Simulation summary

PbBi (space group C2/m) was studied in TPSS, where its calculated band gap equals 0.00 eV.
Experimentally, unstrained CdIn2Se4 (P-42m) has a smallest direct gap of 1.72 eV (photocurrent spectral response in a photoelectrochemical cell). Within PBE0, pseudocubic CdIn2Se4 (uniaxial [100] strain of -2.4%) is found to have a calculated smallest direct gap of 2.467 eV.
Within PBE, Mn2CuCoGe2 (space group P-6m2) (-0.8% uniaxial strain along [1-100]) is found to have a lattice constant a of 4.090 Å, a lattice constant c of 5.277 Å, a density of 8.152 g/cm³, a mean distance to the nearest neighbour of 2.441 Å, a shortest distance from Mn to its first shell of neighbours of 2.600 Å and a longest distance from Mn to its first shell of neighbours of 2.731 Å.
Within PET-OMat-S (machine-learned potential), HgMg4Te5 (space group I-4) is found to have a volume of 35.0 Å³/atom.
Co2ZrTi2 (space group I4/mmm) was studied in MACE-MPA-0 (machine-learned potential) (remark: doubtful: it relaxed to a cell whose proportions differ from the given one's by over 8%), where its bulk modulus equals 138 GPa.
Within PET-OMat-S (machine-learned potential), ScInGaN3 (space group Imm2) is found to have a volume of 11.5 Å³/atom.
Experimentally, InAlP2 (alloy, F-43m) has a refractive index of 2.9251 (film, at 1735.21 nm, spectroscopic ellipsometry at 1.735 µm). Within PBE, InAlP2 (space group P-4m2) (+1% biaxial strain in the (001) plane, other dimensions held) is found to have a lowest optical phonon at the zone centre (negative if imaginary) of 102.4 cm⁻¹, a mean electronic relative permittivity of 9.585 and a long-wavelength refractive index (mean over directions) of 3.096.
In the lab, ZnS (R3m) shows a = 3.82, c = 65.52 Å (21R, hexagonal axes). In the lab, ZnS (wurtzite, P63mc) shows a density of 4.102 g/cm³. 24R-ZnS (space group R3m) was studied in PBE, where its lattice constant a equals 3.844 Å, its lattice constant c equals 75.40 Å, its density equals 4.024 g/cm³ and its mean distance to the nearest neighbour equals 2.354 Å.
Within PBE, ordered Fe3Sn0.5Si1.5Pb (space group P3m1) is found to have a net magnetic moment of 0.61 μB/atom.
A 2D sheet of NiO8Cl2 (biaxially strained in plane by +0.5%) was studied in PBEsol+U, where its ionization energy equals 8.32 eV.
Within PBE, ScBiAl2O6 (space group R3) (+0.8% uniaxial strain along [0001]) is found to have a lattice constant a of 5.267 Å, a lattice constant c of 13.47 Å, a density of 6.216 g/cm³, a mean distance to the nearest neighbour of 1.973 Å, a shortest distance from Al to its first shell of neighbours of 1.886 Å and a longest distance from Al to its first shell of neighbours of 2.010 Å.
ZnHfF6 (space group Fm-3m) was studied in PBEsol, where its mean electron effective mass equals 0.58 m_e.
InGaAs2 (space group P3m1) (-3% biaxial strain in the (10-10) plane, other dimensions held) was studied in PET-OMat-S (machine-learned potential), where its lowest optical phonon at the zone centre (negative if imaginary) equals 33.35 cm⁻¹.
Within PBE+D3, a 2D sheet of In2STe2 is found to have a density of states within about 0.2 eV of the Fermi level of 0.308 states/eV per atom.
Within PBE, Hf2Si2PI (space group P4mm) is found to have a bulk modulus of 54 GPa.
Within HSE03, cubic SrF2 (space group Fm-3m) is found to have a calculated smallest direct gap of 8.932 eV.
KLaHfO4 (space group P4/nmm) was studied in r²SCAN, where its volume equals 15.7 Å³/atom.
Within MACE-MPA-0 (machine-learned potential), Co5Pd3SiGe3 (space group P3m1) is found to have an elastic constant C44 of 40.30 GPa, a Poisson's ratio (Hill average) of 0.425, a longitudinal speed of sound in a polycrystal of 4.622 km/s, a transverse speed of sound in a polycrystal of 1.672 km/s and an elastic Debye temperature of 239.7 K.
ordered In0.75Ga0.25P (space group P-43m) (in the In3GaAs4 lattice) was studied in PET-OMat-S (machine-learned potential), where its shear modulus (Hill average) equals 30.51 GPa, its Young's modulus (Hill average) equals 69.67 GPa, its elastic constant C11 equals 62.52 GPa, its elastic constant C12 equals 17.37 GPa, its elastic constant C44 equals 37.32 GPa and its Poisson's ratio (Hill average) equals 0.142.
Within PBEsol, a 2D sheet of Hf2ZrS4Se2 (+1.6% uniaxial strain along the shortest lattice vector) is found to have an energy relative to the unstrained cell of 2.223 meV/atom and a uniaxial stress, positive in tension of 1.162 N/m.
Y3In2Al2GaN8 (space group Cm) (+2.4% uniaxial strain along [100], other dimensions held) was studied in PBE0+D3(BJ), where its calculated smallest direct gap equals 3.156 eV.
Within PBEsol, ZnCdHgSe3 (space group P3m1) is found to have a shear modulus (Hill average) of 17.12 GPa, a Young's modulus (Hill average) of 46.46 GPa, an elastic constant C11 of 78.75 GPa, an elastic constant C12 of 40.80 GPa, an elastic constant C13 of 38.89 GPa and an elastic constant C33 of 94.28 GPa.
ordered Hf0.5Ti0.5O2 (space group P-4m2) (at 6 GPa) was studied in r²SCAN (remark: doubtful), where its mean electron effective mass equals 1.15 m_e.
CuSe (space group P4/nmm) (uniaxial [100] strain of -0.75%) was studied in PBE+D3(BJ), where its lowest optical phonon at the zone centre (negative if imaginary) equals 112.7 cm⁻¹.